Calculated properties

* MgLaRu [P31m], Ni_Ru center (next to 3 La and 6 Mg), 1 in 9: r2SCAN+rVV10 density of states N(E) averaged over approximately EF ± 0.4 eV 0.524 states/eV per atom
* MgIrZn2 [I-4m2]: DFT (PBEsol) density of states N(E) averaged over approximately EF ± 0.4 eV 0.363 states/eV per atom
* Sr2CaP4(010) surface [Fdd2], 12.8 Å film: SCAN calculated Eg (direct) 1.227 eV
* Nb3Cr5N4 [P4mm], V substituting for Cr (site 2 of 5), 1 in 20: DFT (PBEsol) (remark: doubtful) density of states N(E) averaged over approximately EF ± 0.4 eV 0.433 states/eV per atom, spin polarization ratio near the Fermi energy 5.12 %, total spin magnetic moment of the cell 6.687 μ_B, largest atomic spin magnetic moment 1.961 μ_B
* ErFe2B2 [I4/mmm]: DFT (PBEsol) unit cell dimension a 3.552 Å, cell parameter along the c axis 9.236 Å, crystal density 8.568 g cm⁻³, ⟨dNN⟩ 2.165 Å, shortest nearest-neighbor distance 1.985 Å [expt.: a = 3.515, c = 9.387 Å]
* AgSn [I4/m], (100) surface, 15.9 Å film: hybrid DFT (HSE06) (remark: doubtful: it includes the strain energy of another functional's geometry) surface energy 0.56 J m⁻²
* CdZnI4 [P-4m2], V_I^{×} center (next to 2 Zn), 24-atom cell, from the pure elements: rVV10 formation energy 3.15 eV
* TaPd2, (001) film, about 12 Å thick, with Ni for the outermost Pd: TM density of states N(E) averaged over approximately EF ± 0.2 eV 0.785 states/eV per atom
* Y3ScIn4 [P4/mmm], (110) surface, 10.3 Å film: DFT (PBEsol) work function Φ 3.60 eV
* CrMn2C [Cmcm], (110) surface, 10.1 Å film: DFT (PBEsol) (remark: doubtful) ⟨dNN⟩ 2.006 Å, slab thickness d between the centres of the outermost atoms 9.752 Å, shortest nearest-neighbor distance 1.963 Å
* W2ReS5Se [Cm]: rev-vdW-DF2 density of states N(E) averaged over approximately EF ± 0.2 eV 0.457 states/eV per atom
* Hf2NiGe2 [C2/m], (010) surface, 3.9 Å film: SG4 density of states N(E) averaged over approximately EF ± 0.2 eV 0.705 states/eV per atom
* PtAgO2 [C2/m]: hybrid DFT (HSE06) (remark: doubtful: it includes the strain energy of another functional's geometry) ΔHf -0.30 eV per atom
* La2PtGa [P21/m]: r2SCAN+SOC (remark: doubtful: it includes the strain energy of another functional's geometry) ΔHf -0.92 eV per atom
* YGe2TaO8 [I-4m2]: B3PW91 calculated widest DOS gap near the Fermi level EF 5.560 eV, calculated E_gap (HOMO-LUMO) 5.560 eV
* FeAs4 [C2/m], C_As center (next to 3 As and 1 Fe), 1 in 24: DFT (PBEsol) substitution energy 3.04 eV
* Cr2Se2ClI [Pmm2], sheet, 2 layers: rVV10 magnetic moment per atom 1.00 μB/atom
* Pb4SnTe5 [Immm]: SevenNet-l3i5 (machine-learned potential) B0 39 GPa
* MnWN2 [P6_3/mmc]: DFT-LDA density of states N(E) averaged over approximately EF ± 0.4 eV 0.459 states/eV per atom, spin polarization ratio near the Fermi energy -1.93 %, largest atomic spin magnetic moment 2.224 μ_B
* Co4Ni3Pd [P-6m2]: PBEsol+DMFT maximum long-time d-shell magnetic moment in the paramagnetic phase 1.065 μ_B, max. instantaneous d moment 1.700 μ_B, quasiparticle mass enhancement 2.555
* MnFe2Pt2Ni(110) surface [P4/mmm], 3.8 Å film: SevenNet-0 (machine-learned potential) (remark: not the ground state) surface energy 1.14 J m⁻²
* HfZrTi2O8 [P2]: DFT (PBEsol) ΔHf -3.39 eV per atom
* Ti2Al3, (100)-oriented slab, about 8 Å thick ({110} on the underlying cubic axes), with Ge for the outermost Al: DFT (r2SCAN) work function Φ 3.85 eV
* HfNb2TiO8 [Imm2], (010) surface, 10.1 Å film: hybrid DFT (HSE06) density of states N(E) averaged over approximately EF ± 0.2 eV 0.278 states/eV per atom